## monoclinic Sb4SeSTe4 [Pm]
HSE06+D3 results
lattice constant a: 7.204 Å
lattice constant b: 4.153 Å
lattice constant c: 10.39 Å
density: 6.048 g/cm³
mean distance to the nearest neighbour: 2.804 Å
β of the conventional cell: 101.7 °

## Li$_{2}$SrNb$_{2}$O$_{7}$ [I4/mmm, #139]
HSE06 results
lattice constant a: 3.937 Å
lattice constant c: 18.16 Å
density: 4.713 g/cm³
mean distance to the nearest neighbour: 2.023 Å
shortest distance from Li to its first shell of neighbours: 2.056 Å
longest distance from Li to its first shell of neighbours: 2.056 Å
expt.: a = 3.958, c = 18.011 Å (diffraction)

## CO$_{2}$-III, at 1 gigapascals
HSE06+D3 results
lattice constant a: 5.365 Å
lattice constant c: 6.406 Å
density: 1.773 g/cm³
mean distance to the nearest neighbour: 1.161 Å
shortest distance from O to its first shell of neighbours: 1.161 Å
longest distance from O to its first shell of neighbours: 1.161 Å
expt.: CO2 (solid, Pa-3) at ambient pressure: density 1.53 g/cm³

## NaBaVF$_{6}$ [P312, #149], (0001) in-plane biaxial strain of +1%
HSE06 results
lattice constant a: 5.695 Å
lattice constant c: 5.354 Å
density: 3.592 g/cm³
mean distance to the nearest neighbour: 2.065 Å
shortest distance from F to its first shell of neighbours: 1.952 Å
longest distance from F to its first shell of neighbours: 1.952 Å

## InGa$_{2}$Al$_{3}$As$_{6}$ [P3m1, #156], -1.6% strain applied along the [11$\bar{2}$0] axis
HSE06 results
lattice constant a: 4.047 Å
lattice constant c: 20.06 Å
density: 4.631 g/cm³
mean distance to the nearest neighbour: 2.464 Å
shortest distance from As to its first shell of neighbours: 2.446 Å
longest distance from As to its first shell of neighbours: 2.629 Å

## TaRuCoGa [F$\bar{4}$3m, #216], (111) in-plane biaxial strain of +2%
PBEsol results
lattice constant a: 6.075 Å
density: 12.17 g/cm³
mean distance to the nearest neighbour: 2.559 Å
shortest distance from Co to its first shell of neighbours: 2.543 Å
longest distance from Co to its first shell of neighbours: 2.659 Å
strain normal to the (111) plane: -1.532 %

## Ir2Ni [Fmmm]
PBEsol results
lattice constant a: 3.788 Å
lattice constant b: 3.789 Å
lattice constant c: 10.80 Å
density: 18.98 g/cm³
mean distance to the nearest neighbour: 2.590 Å

## La$_{3}$In$_{4}$Ge$_{2}$ [C2/m, #12], (001) in-plane biaxial strain of -3%
r2SCAN results
lattice constant a: 11.89 Å
lattice constant b: 4.403 Å
lattice constant c: 9.229 Å
density: 7.124 g/cm³
mean distance to the nearest neighbour: 2.819 Å
shortest distance from In to its first shell of neighbours: 2.661 Å

## alpha-MnMoO4-type CrVO$_{4}$, at 4.5 gigapascals
r2SCAN results
lattice constant a: 9.712 Å
lattice constant b: 8.756 Å
lattice constant c: 6.789 Å
density: 4.033 g/cm³
mean distance to the nearest neighbour: 1.739 Å
shortest distance from Cr to its first shell of neighbours: 1.886 Å

## Mg$_{5}$Zn$_{2}$Se$_{3}$Te$_{4}$ [R3m, #160]
HSE06 results
lattice constant a: 4.348 Å
lattice constant c: 74.72 Å
density: 4.071 g/cm³
mean distance to the nearest neighbour: 2.623 Å

## C$_{6}$H$_{14}$N$_{2}$ [P2$_{1}$/c, #14]
HSE06+D3 results
lattice constant a: 5.736 Å
lattice constant b: 10.79 Å
lattice constant c: 5.474 Å
density: 1.132 g/cm³
mean distance to the nearest neighbour: 1.128 Å
β of the conventional cell: 98.66 °

## MnF$_{3}$ [Pm$\bar{3}$m, #221], AFM, alternating (001) planes
PBEsol results
lattice constant a: 3.839 Å
density: 3.284 g/cm³
mean distance to the nearest neighbour: 1.918 Å
expt.: MnF3 (triclinic, distorted rhombohedral, P-1): density 3.66 g/cm³ (powder, X-ray diffraction)

## MnCu$_{4}$Sn [R3m, #160]
PBEsol results
lattice constant a: 4.845 Å
lattice constant c: 11.93 Å
density: 8.786 g/cm³
mean distance to the nearest neighbour: 2.556 Å

## InAl$_{2}$ [P$\bar{3}$m1, #164], (0001) in-plane biaxial strain of -2%
r2SCAN results
lattice constant a: 2.949 Å
lattice constant c: 7.587 Å
density: 4.904 g/cm³
mean distance to the nearest neighbour: 2.868 Å
shortest distance from In to its first shell of neighbours: 2.949 Å
longest distance from In to its first shell of neighbours: 3.162 Å

## KCdCO$_{3}$F [P$\bar{6}$m2, #187], at 1.5 gigapascals
r2SCAN results
lattice constant a: 5.019 Å
lattice constant c: 4.405 Å
density: 3.984 g/cm³
mean distance to the nearest neighbour: 1.754 Å
shortest distance from F to its first shell of neighbours: 2.203 Å
longest distance from F to its first shell of neighbours: 2.203 Å
expt.: KCdCO3F (P-6m2) at ambient pressure: a = 5.132, c = 4.432 Å (293 K, diffraction)

## Cu2HgSiSe4 [I-42m]
r2SCAN results
lattice constant a: 5.754 Å
lattice constant c: 10.88 Å
density: 6.192 g/cm³
mean distance to the nearest neighbour: 2.381 Å
expt.: Cu2HgSiSe4 (wurtz-stannite, Pmn21): density 6.248 g/cm³ (300 K, X-ray)

## Rh$_{4}$Co$_{6}$NiRu [P$\bar{1}$, #2]
PBEsol results
lattice constant a: 4.437 Å
lattice constant b: 5.175 Å
lattice constant c: 6.722 Å
density: 10.81 g/cm³
mean distance to the nearest neighbour: 2.477 Å

## Ti$_{2}$MoN$_{3}$ [Immm, #71], at 12 gigapascals
r2SCAN results
lattice constant a: 2.945 Å
lattice constant b: 4.213 Å
lattice constant c: 9.057 Å
density: 6.906 g/cm³
mean distance to the nearest neighbour: 2.078 Å
shortest distance from N to its first shell of neighbours: 2.056 Å

## Sc$_{6}$IrCo$_{5}$ [Cmmm, #65]
PBEsol results
lattice constant a: 4.382 Å
lattice constant b: 13.14 Å
lattice constant c: 6.186 Å
density: 7.055 g/cm³
mean distance to the nearest neighbour: 2.661 Å
shortest distance from Sc to its first shell of neighbours: 2.654 Å

## NbNi5 [F-43m], at 1.5 GPa
r2SCAN results
lattice constant a: 6.514 Å
density: 9.285 g/cm³
mean distance to the nearest neighbour: 2.428 Å
shortest distance from Nb to its first shell of neighbours: 2.702 Å
longest distance from Nb to its first shell of neighbours: 2.821 Å
change in volume: -0.629 %

## ScPbIO$_{6}$ [P312, #149]
r2SCAN results
lattice constant a: 5.379 Å
lattice constant c: 5.267 Å
density: 5.977 g/cm³

## CaLaAl4 [F-43m]
r2SCAN results
lattice constant a: 8.061 Å
density: 3.638 g/cm³
mean distance to the nearest neighbour: 3.010 Å

## YSn2 [Cmcm], +1.2% biaxial strain in the (001) plane
r2SCAN results
lattice constant a: 4.458 Å
lattice constant b: 16.80 Å
lattice constant c: 4.290 Å
density: 6.745 g/cm³
mean distance to the nearest neighbour: 3.072 Å
shortest distance from Y to its first shell of neighbours: 3.167 Å
expt.: YSn2 (Cmcm): a = 4.398, b = 16.32, c = 4.304 Å (on the paper's own axes)

## SrCuNiP$_{2}$ [F222, #22], I$\bar{4}$m2 ordering
r2SCAN results
lattice constant a: 5.719 Å
lattice constant b: 5.721 Å
lattice constant c: 9.688 Å
density: 5.696 g/cm³
mean distance to the nearest neighbour: 2.503 Å